Calculated properties

columbite MgNb₂O₆
functional: DFT-HSE06
total magnetic moment per atom: 0.0 μ_B/atom

Ca1 Mg1 Na1 Sb1 Te1 (P3m1, No. 156)
functional: DFT-r2SCAN
shear modulus μ: 22 GPa
modulus of elasticity in tension: 54 GPa

N5 Sc2 Y1 Zr2 (R3m, No. 160)
functional: isotropic Eliashberg theory in r2SCAN
isotropic Eliashberg Tc (r2SCAN, SOC-corrected where applicable): 1.3 K

Bi2 Pb3 Te6 (Fddd, No. 70)
functional: DFT-HSE06
remark: without spin-orbit coupling
calculated band gap: 0.7 eV

Sc3Pt8Ga19 (P63/mmc)
functional: DFT-r2SCAN
ΔHf: -0.7 eV per atom

trirutile ZnTa₂O₆
functional: r2SCANh
mean atomic volume: 11 Å³/atom
measured: ZnTa2O6 (Pbcn): volume = 11.32 Å³/atom (diffraction)

Mg3 Sb2 Se6(131̄) surface (C2/m, No. 12)
functional: DFT-r2SCAN
surface energy per unit area: 0.2 J m-2

Al1 Ga3 Se3 Te1 (P1, No. 1)
functional: r2SCAN+D4
ΔHf: -0.6 eV per atom

SnP (R3m), carriers: holes
functional: DFT-HSE06
HSE06 hole effective mass along the lightest direction: 0.09 m0
HSE06 hole effective mass along the heaviest direction: 1.08 m0
assured hole DOS mass mdh calculated with the HSE06 hybrid functional: 0.48 m0
Nv*K* for holes (HSE06): 3.1
assured Nv*K* for holes (HSE06): 3.1
HSE06 minimum direct VB1–VB2 splitting near the VBM: 1.35 eV

Cu1 In8 Tc2 (P4/mmm, No. 123)
functional: DFT-r2SCAN
total magnetic moment per atom: 0.1 μ_B/atom

K2 O13 Se1 V4 (P1, No. 1)
functional: DFT-r2SCAN
shear modulus μ: 13 GPa
modulus of elasticity in tension: 32 GPa

Ag1 Cd1 Cu1 Si1 Te4 (I4̄, No. 82)
functional: ensemble Monte Carlo (on r2SCAN's valleys corrected by HSE06)
drift velocity of electrons in an electric field of 100 kV/cm: 0.44 10⁷ cm/s